Calculated properties

When tetragonal BaLaIn2 in #123 is calculated with AM05, the density of states within about 0.2 eV of the Fermi level is 0.725 states/eV per atom and the mean Fermi velocity is 3.998 10⁵ m/s.
When omega-phase Nb is calculated with PET-OMat-S (machine-learned potential), the lowest optical phonon at the zone centre (negative if imaginary) is -169.4 cm⁻¹.
We ran PET-OMat-S+D3(BJ) (machine-learned potential) on BiSbSe3 in Pmn21 and found that its bulk modulus is 33 GPa.
We ran HSE06 hybrid DFT on orthorhombic YNiB2 in #38 (ε_[100] = +2.25%, uniaxial) and found that its density of states within about 0.2 eV of the Fermi level is 0.332 states/eV per atom, its mean Fermi velocity is 4.104 10⁵ m/s, its energy relative to the unstrained cell is 3.849 meV/atom and its uniaxial stress, positive in tension is 3.949 GPa.
We ran AM05 on Ti3Ir2Pt in P4/mmm and found that its density of states within about 0.2 eV of the Fermi level is 1.001 states/eV per atom.
We ran rVV10 on trigonal MgThI6 in #162 and found that its volume is 42.2 Å³ per atom.
When orthorhombic TiSi3C4 in #25 (+0.5% isotropic strain within the (001) plane) is calculated with r2SCAN meta-GGA, the volume is 11.1 Å³ per atom.
When tetragonal WMo2 in #129 (at the lattice parameters of TaMo2) is calculated with DFT (PBEsol), the resistivity times mean free path, ρλ (along c) is 7.479 10⁻¹⁶ Ω m².
We ran r2SCAN meta-GGA on orthorhombic GaAl2N3 in #71 (ε_[010] = -0.8%, uniaxial) and found that its computed band gap is 3.46 eV. Experimentally, GaAl2N3 (alloy, P63mc) has a band gap of 4.87 eV (film, optical transmittance and reflectance).
When ScInN2 in R-3m (-0.75% biaxial strain in the (0001) plane) is calculated with r2SCAN meta-GGA, the volume is 11.9 Å³ per atom.
We ran PET-OMAD-S+D3(BJ) (machine-learned potential) on tetragonal MgCdHg2Se4 in #121 (ε_[100] = +1.6%, uniaxial) and found that its lowest optical phonon at the zone centre (negative if imaginary) is 14.44 cm⁻¹.
We ran r2SCAN+rVV10 on orthorhombic InSbS3 in #36 (remark: doubtful: it includes the strain energy of another functional's geometry) and found that its formation energy is -0.54 eV per atom.
When orthorhombic BaSrIr4Ge4 in #65 (at the lattice parameters of SrCaIr4Ge4) is calculated with HISS, the computed band gap is 0.00 eV.
When trigonal CaYAg2Ge2 in #164 is calculated with HSE06 hybrid DFT (remark: without LO-TO splitting), the highest zone-center phonon is 200 cm⁻¹.
We ran vdW-DF-C09 on LaZn4Ag2 in I4/mmm and found that its volume is 17.2 Å³ per atom.
We ran rev-vdW-DF2 on tetragonal AuAs in #129 (at the lattice parameters of InAs) and found that its lowest optical phonon at the zone centre (negative if imaginary) is -56.00 cm⁻¹.
When InGaB2As3Sb in Cm is calculated with DFT-LDA, the volume is 19.5 Å³ per atom.
When hexagonal RbLiSe in #187 is calculated with AM05, the computed smallest direct gap is 2.100 eV.
When orthorhombic V2Rh3 in #71 (external pressure of 12 GPa) is calculated with HSE06 hybrid DFT, the density of states within about 0.2 eV of the Fermi level is 0.636 states/eV per atom.
When tetragonal WFe3Si2 in #123 (+1.5% strain along the [100] axis, no transverse cell relaxation) is calculated with r2SCAN meta-GGA, the density of states within about 0.2 eV of the Fermi level is 0.414 states/eV per atom, the energy relative to the unstrained cell is 4.103 meV/atom and the uniaxial stress, positive in tension is 7.722 GPa.
We ran r2SCAN meta-GGA on tetragonal Mg6AlGe in #123 and found that its volume is 20.1 Å³ per atom.
We ran r2SCAN meta-GGA on tetragonal BaHgF4 in #123 and found that its median energy of the optical transitions is 11.75 eV.
When NaYRuH6 in F-43m is calculated with DD-RSH-CAM+SOC, the computed smallest direct gap is 5.026 eV.
When monoclinic In2B2PSbAs2 in #6 is calculated with DFT (PBEsol), the formation energy is 0.22 eV per atom.